## CF-type monocalcium aluminate
r2SCAN results
degree of cancellation of the positive thermal expansivity contribution by negative-γ phonon modes at T = 300 K (r2SCAN meta-GGA): 0.00 %
α$_{V}$/3 at 300 K (r2SCAN, full QHA): 8.4 ppm/°C
expt.: CaAl2O4 (P21/c): linear thermal expansion coefficient = 6.5 10⁻⁶/K (273 to 1073 K)

## orthorhombic ScTiCuAl$_{4}$Si in Pmm2, No. 25
PBEsol results
shear modulus: 80 GPa
modulus of elasticity in tension: 193 GPa

## LiSr9Zn4Sb9 in Pmc21, no spin
r2SCAN+rVV10 results
crystallographic density D$_{x}$: 5.12 g/cc
E$_{coh}$: 3.23 eV atom⁻¹

## hexagonal Cu$_{2}$V$_{2}$Te$_{3}$ in P6$_{3}$/mmc, No. 194
HSE06 results
theoretical band-gap energy: 1.8 eV

## orthorhombic Pt$_{2}$SnO$_{6}$ in Pnnm, No. 58
r2SCAN results
crystallographic density D$_{x}$: 9.96 g/cc
E$_{coh}$: 4.53 eV atom⁻¹

## monoclinic silver metasilicate in P2$_{1}$/c, No. 14
r2SCAN results
volume: 14 A^3/atom
expt.: Ag2SiO3 (P212121): volume = 13.35 Å³/atom (diffraction)

## NiRhIn2 in Fm-3m
r2SCAN+rVV10 results
shear modulus: 31 GPa
modulus of elasticity in tension: 87 GPa

## hexagonal molybdenum trioxide in P6$_{3}$/m, No. 176
r2SCAN+U results
compression modulus: 42 GPa

## Li4CuZnGe2 in P-4m2, (112) surface
r2SCAN+rVV10 results
surface energy per unit area: 1.1 J m-2

## LuRh2In in Fm-3m, spin-orbit: if heavy
the bands' velocities (r2SCAN, with PBEsol's spin-orbit correction) results
ħω_p (r²SCAN): 3.09 eV

## monoclinic W$_{3}$O$_{5}$(PO$_{4}$)$_{2}$ in P2$_{1}$/c, No. 14
r2SCAN+rVV10, from the Fermi surface results
average plasma frequency: 2.72 eV

## tetragonal Fe$_{2}$Ga$_{3}$N$_{5}$ in I$\bar{4}$m2, No. 119
PBEsol results
shear modulus: 84 GPa
modulus of elasticity in tension: 224 GPa

## cubic Cd$_{2}$In$_{3}$ in I$\bar{4}$3d, No. 220
r2SCAN, from the optical spectrum results
Drude plasma energy ħω_p: 4.35 eV

## rhombohedral Y$_{2}$Th$_{2}$N$_{3}$ in R$\bar{3}$m, No. 166
r2SCAN results
shear modulus: 54 GPa
modulus of elasticity in tension: 141 GPa

## monoclinic K$_{2}$AuAl$_{3}$Te$_{6}$ in C2/c, No. 15
r2SCAN results
shear modulus: 11 GPa
modulus of elasticity in tension: 29 GPa

## Mg5SiAs2 in R-3m
r2SCAN results
volume: 21 A^3/atom

## CrFeNi2B4 in Pmm2
r2SCAN results
net magnetization: 0.0 μB per atom

## Ni3O4 in Cmmm, double counting: following, bands: r2scan, kelvin: 600, wavelength: 633
r2SCAN+DMFT at 600 K with no U on the anions results
remark: as a metal, which may be false
E$_{g}$ (paramagnetic, DMFT optics): 0.0 eV
DMFT-calculated reflectivity R at λ = 633 nm: 26 %

## Ag2MgGeTe4 in Pc
derived from AMSET without the carriers' screening of phonons (r2SCAN's bands fitted to HSE06's, with spin-orbit coupling), and from the phonons' Boltzmann equation (r2SCAN) results
maximum p-type thermoelectric figure of merit at 900 K (κ$_{L}$ scaled from 300 K): 2.39

## RbBiInCl6 in F-43m
G0W0 from r2SCAN results
G0W0 band narrowing at the Fermi level (r2SCAN starting point): -6 %
G0W0 occupied bandwidth (r2SCAN starting point): 0.89 eV
G_0W_0(r²SCAN) QP spectral weight Z at the Fermi energy: 0.64

## cubic Nb$_{6}$AuIn in F4$_{1}$32, No. 210
r2SCAN results
compression modulus: 177 GPa

## tetragonal InSnS$_{2}$ in P4/mmm, No. 123
r2SCAN results
net magnetization: 0.0 μB per atom

## tetragonal ordered Sn$_{0.5}$Ge$_{0.25}$Si$_{0.25}$ in I$\bar{4}$2d, No. 122
HSE06's gap, shifted by Allen-Heine-Cardona theory (r2SCAN) and a learned potential's expansion (of a structure that only it relaxed) results
band gap at 300 K using r2SCAN phonons: 0.47 eV

## orthorhombic CuPdO$_{2}$ in Pmna, No. 53, temperature: 300, mass of: O, mass: 48.0
Boltzmann equation in r2SCAN+U, with O's mass set to 48 results
remark: without scattering by spins
κ$_{l}$,avg (300 K, BTE, r2SCAN+U, mass of one element modified): 37.74 W m⁻¹ K⁻¹
lattice thermal conductivity along the most conductive direction at 300 K from the Boltzmann transport equation (r2SCAN+U, atomic mass of one element changed): 41.08 W m⁻¹ K⁻¹
minimum over directions of the lattice thermal conductivity κ$_{l}$ at 300 K from r2SCAN+U Boltzmann transport with mass substitution on one element: 34.31 W m⁻¹ K⁻¹
max/min anisotropy of κ$_{lat}$ at 300 K from the r2SCAN+U phonon BTE with mass substitution on one element: 1.20
r2SCAN+U BTE mean phonon thermal conductivity κ$_{ph}$ at 300 K with no isotope disorder and the mass of one element substituted: 38.74 W m⁻¹ K⁻¹
κ$_{lat}$(300 K) along the a axis from the BTE with r2SCAN+U force constants and mass substitution on one element: 34.31 W m⁻¹ K⁻¹

## orthorhombic Mg$_{2}$Rh$_{2}$B in Immm, No. 71
r2SCAN results
shear modulus: 36 GPa
modulus of elasticity in tension: 100 GPa

## Nb3N4 in I-43m
r2SCAN results
theoretical band-gap energy: 0.0 eV

## trigonal Li$_{5}$Cu$_{2}$Al$_{2}$ in P$\bar{3}$m1, No. 164, (0001) surface
r2SCAN results
surface energy per unit area: 0.6 J m-2

## orthorhombic WFe$_{2}$B$_{3}$ in Cmcm, No. 63
r2SCAN results
crystallographic density D$_{x}$: 10.13 g/cc
ΔE vs. competing phases: 50 meV atom⁻¹
E$_{coh}$: 6.24 eV atom⁻¹
N(E$_{F}$): 0.41 per eV per atom

## orthorhombic BiInTe in Pnma, No. 62
optB88-vdW results
net magnetization: 0.0 μB per atom

## hexagonal AgScTe$_{2}$ in P6$_{3}$mc, No. 186, temperature: 900, bands: hse06, carriers: holes, doping: 19
r2SCAN's bands fitted to HSE06's (with spin-orbit coupling) results
energy gap E$_{g}$ of the band structure used, at the HSE06+SOC level: 0.82 eV

## monoclinic Sc$_{9}$Mo$_{11}$Ge$_{4}$Si$_{12}$ in Pm, No. 6, element: Ge
a learned potential, harmonic, on a structure that the potential relaxed and DFT didn't results
lowest Γ-point optical phonon frequency from a machine-learned potential (negative if imaginary): 83 cm^-1
ω$_{max}$(Γ) (MLIP, no LO-TO splitting): 432 cm^-1
lowest phonon frequency at cell-doubling wavevectors from a machine-learning potential (negative if imaginary): 50 cm^-1
largest imaginary phonon frequency from a machine-learning potential (given as negative, 0 if none): 0 cm^-1
upper limit of the phonon spectrum predicted by an ML potential: 435 cm^-1
first moment of the normalised phonon DOS from a machine-learned potential: 253 cm^-1

## MgSe2 in Pnnm, temperature: 300
Boltzmann equation in the hybrid HSE06 results
average lattice thermal conductivity at 300 K from the Boltzmann transport equation (HSE06): 6.78 W m⁻¹ K⁻¹
lowest principal lattice thermal conductivity (LTC) at 300 K from an HSE06 phonon BTE calculation: 5.50 W m⁻¹ K⁻¹
anisotropy factor κ$_{lat}$(max)/κ$_{lat}$(min) at T = 300 K from the BTE with the HSE06 hybrid functional: 1.52
mode-averaged relative phonon linewidth ⟨Γ/ω⟩ (HSE06 + BTE, 300 K): 1.79 %
HSE06 BTE fraction of phonon thermal conductivity arising from intermode tunneling at 300 K: 1.55 %